First-principles data

With DFT-LDA, we obtain for SiZr₂TiO₈ [Pmm2] a calculated bandgap of 2.26 eV. Calculations on Zr₄Al₃ [P6/mmm] (+2.4% biaxial strain in the (0001) plane, other dimensions held) with r2SCAN meta-GGA yield a DOS within ~0.2 eV of E_F of 0.437 states/eV per atom, an energy difference ΔE with respect to the unstrained lattice of 18.59 meV/atom and a mean biaxial stress (tension positive) of 6.013 GPa. Calculations on La2CoNi7Zn2 [P-6m2] with DFT (PBE) yield a DOS within ~0.4 eV of E_F of 0.879 states/eV per atom, a degree of spin polarisation around E_F of -30.44 % and a largest on-site spin moment of 1.136 μB. Calculations on a 2D slab of Sb₂S₃ (-0.5% biaxial strain in its plane) with SCAN yield an ionization potential of 6.02 eV. With GFN1-xTB (tight binding), we obtain for W4SSe7 [Pm] (+3.6% shear strain between [010] and [001]) a direction-averaged hole mass m_h (harmonic mean) of 0.798 m_e, an energy difference ΔE with respect to the unstrained lattice of 1.205 meV/atom and a τ of 0.543 GPa. Calculations on rutile GeO₂ (at 9 GPa) with DFT (PBEsol) yield a unit-cell edge length a of 4.360 Å, a c lattice constant of 2.869 Å, a density of 6.371 g/cm³, an average nearest-neighbor distance of 1.871 Å, a minimum distance from Ge to its nearest neighbors of 1.871 Å and a longest Ge–neighbour distance in the first coordination sphere of 1.881 Å. In the lab, GeO2 (rutile, P42/mnm) at ambient pressure shows a = 4.39, c = 2.86 Å. In the lab, GeO2 (tetragonal, P42/mnm) at ambient pressure shows a density of 6.24 g/cm³. Calculations on MgSnF₄ [Pmn2₁] with DFT-LDA yield a calculated lowest direct bandgap of 3.750 eV. With GFN1-xTB (tight binding), we obtain for LiTi₂O₄ spinel (-0.75% biaxial strain in the (001) plane) a volume of 8.0 Å³ per atom. Experimentally, unstrained LiTi2O4 (Fd-3m) has a volume of 10.55 Å³/atom (diffraction).